Calculated properties

HSE06@PBE gives cubic Hf3N4 (I-43d) (+2% biaxial strain in the (111) plane) a calculated E_g (direct) of 2.077 eV. In experiments on unstrained Hf3N4 (I-43d), the band gap is 2.05 eV (soft X-ray absorption and emission spectroscopy).